NaErS2 (R-3m): calculated and measured properties

### Lattice constant c
| source | value | notes |
|---|---|---|
| DFT (LDA) | 19.25 Å | calculated |
| experiment | 19.838 Å | delafossite (alpha-NaFeO2 type), 300 K, hexagonal setting, powder XRD |
| experiment | 19.98 Å | α-NaFeO2 type, X-ray diffraction |
| experiment | 19.8 Å | 293 K, diffraction |

### Volume
| source | value | notes |
|---|---|---|
| DFT (LDA) | 20.79 Å³/atom | calculated |
| rev-vdW-DF2 | 21.93 Å³/atom | calculated |
| DFT-r2SCAN | 22.02 Å³/atom | calculated |
| PET-OMat-S (machine-learned potential) | 22.52 Å³/atom | calculated |
| experiment | 22.37 Å³/atom | diffraction |
| experiment | 22.11 Å³/atom | 293 K, diffraction |

### Lattice constant a
| source | value | notes |
|---|---|---|
| DFT (LDA) | 3.869 Å | calculated |
| experiment | 3.939 Å | α-NaFeO2 type, X-ray diffraction |
| experiment | 3.933 Å | delafossite (alpha-NaFeO2 type), 300 K, hexagonal setting, powder XRD |
| experiment | 3.933 Å | 293 K, diffraction |